First-principles data

TiMn2 in P63/mmc
functional: GGA-PBE
volume: 12.6 Å³/atom
experiment: volume 13.27 Å³/atom (diffraction)

chalcopyrite AgFeSe<sub>2</sub>
functional: GGA-PBEsol
volume: 22.6 Å³/atom